Calculated properties

According to r²SCAN, monoclinic platinum gold oxide PtAuO₂ [P2/m, monoclinic] (ε_[001] = -1%, uniaxial) has a lattice constant a of 6.040 Å, a b of 3.108 Å, a c-axis length of 6.162 Å, a crystal density of 12.44 g/cm³, a ⟨dNN⟩ of 2.087 Å and a shortest Au–neighbor distance in the first coordination shell of 1.995 Å.

According to r²SCAN, rhombohedral In₇PAs₄Sb₂ [R3m, rhombohedral] has a lattice constant a of 4.390 Å, a c-axis length of 75.39 Å, a crystal density of 5.455 g/cm³ and a ⟨dNN⟩ of 2.661 Å.

According to HSE06+D3, triclinic C₁₆H₈N₂ [P-1, triclinic] (under 1 GPa) has a lattice constant a of 3.719 Å, a b of 8.174 Å, a c-axis length of 8.905 Å, a crystal density of 1.494 g/cm³, a ⟨dNN⟩ of 1.167 Å and a shortest N–neighbor distance in the first coordination shell of 1.156 Å. Experimentally, C16H8N2 (P-1) has a = 3.798, b = 8.391, c = 9.099 Å (103 K, X-ray diffraction, on the paper's own axes).

According to r²SCAN, tetragonal Lu-Co-Ga compound LuCoGa₅ [P4/mmm, tetragonal] (ε_[110] = +1.6%, uniaxial) has a lattice constant a of 4.168 Å, a c-axis length of 6.650 Å, a crystal density of 8.373 g/cm³, a ⟨dNN⟩ of 2.577 Å, a shortest Ga–neighbor distance in the first coordination shell of 2.441 Å and a maximum first-shell Ga–neighbour separation r_max of 2.979 Å. Experiment gives unstrained LuCoGa5 (HoCoGa5-type tetragonal, P4/mmm) a = 4.184, c = 6.718 Å (single crystal).

According to r²SCAN, monoclinic lead titanium oxide PbTi₃O₇ [P2₁/m, monoclinic] (ε_[100] = -1%, uniaxial) has a lattice constant a of 6.545 Å, a b of 3.825 Å, a c-axis length of 10.79 Å, a crystal density of 5.746 g/cm³, a ⟨dNN⟩ of 1.913 Å and a shortest O–neighbor distance in the first coordination shell of 1.766 Å. Measurements on unstrained PbTi3O7 (monoclinic, P21/m) find a density of 5790 kg/m³.

At the r²SCAN level, Mn2B [I4/mcm] shows a lattice constant a of 5.022 Å, a c-axis length of 4.071 Å, a crystal density of 7.808 g/cm³ and a ⟨dNN⟩ of 2.110 Å. When it is measured, a = 5.15, c = 4.21 Å (CuAl2 type (C16)) and the density is 7.2 g/cm³ (tetragonal, 298 K).

According to GGA-PBEsol, ZnAlAsSe [R3m] has a lattice constant a of 4.000 Å, a c-axis length of 19.55 Å, a crystal density of 4.528 g/cm³ and a ⟨dNN⟩ of 2.427 Å.

According to r²SCAN, orthorhombic tungsten ruthenium iridium oxide WRuIr₂O₈ [Cmm2, orthorhombic] (ε_[100] = +1%, uniaxial) has a lattice constant a of 6.520 Å, a b of 6.578 Å, a c-axis length of 6.156 Å, a crystal density of 10.03 g/cm³, a ⟨dNN⟩ of 1.955 Å and a shortest Ru–neighbor distance in the first coordination shell of 1.964 Å.

According to GGA-PBEsol, monoclinic BaLaNiBiO₆ [Cm, monoclinic] has a lattice constant a of 9.841 Å, a b of 5.721 Å, a c-axis length of 5.805 Å, a crystal density of 7.874 g/cm³, a ⟨dNN⟩ of 2.078 Å and a lattice parameter β (conventional cell) of 124.3 deg.

According to r²SCAN, pyrochlore Lu₂Sn₂O₇ (under 4 GPa) has a lattice constant a of 10.25 Å, a crystal density of 8.621 g/cm³, a ⟨dNN⟩ of 2.087 Å and a Sn-site bond length averaged over the 6 nearest neighbours of 2.037 Å. In the lab, Lu2Sn2O7 (pyrochlore, Fd-3m) at ambient pressure shows a = 10.294 Å.

At the HSE06+D3 level, monoclinic C₂H₉N₄O₄P [Cc, monoclinic] shows a lattice constant a of 6.570 Å, a b of 6.714 Å, a c-axis length of 16.30 Å, a crystal density of 1.710 g/cm³, a ⟨dNN⟩ of 1.140 Å and a lattice parameter β (conventional cell) of 96.05 deg. Measurements on it find a = 6.698, b = 6.834, c = 16.344 Å (single crystal, 293 K, single-crystal X-ray diffraction, on the paper's own axes).

At the r²SCAN level, monoclinic Hg₅ZnS₄TeSe [Pm, monoclinic] (under 1 GPa) shows a lattice constant a of 5.982 Å, a b of 4.184 Å, a c-axis length of 12.70 Å, a crystal density of 7.333 g/cm³, a ⟨dNN⟩ of 2.521 Å and a shortest Se–neighbor distance in the first coordination shell of 2.427 Å.